Calculations on NbSBr2 (C2) with r2SCAN+D4 yield an energy of formation of -1.0 eV/atom. Calculations on SrCaTi2O6 (Pmc2_1, #26) with G0W0 with spin-orbit coupling yield a calculated band gap of 4.2 eV. In the lab, Rb (Im-3m) shows a volume of 88.14 Å³/atom (77 K, diffraction). With r²SCAN, we obtain for Rb (P6_3/mmc, #194) a volume of 95 Å³/atom. Calculations on K2AuSb (Cmcm, #63) with GGA-PBEsol yield an energy of formation of -0.5 eV/atom.